DFT results

Formula & experiment & Method & Heat of formation [eV/atom] \\
\hline
CsCl-type RuGa & formation enthalpy -70.8 kJ/mol, or -0.367 eV per atom (give or take 0.024, by direct synthesis calorimetry) & HSE06+D3 & -0.52 \\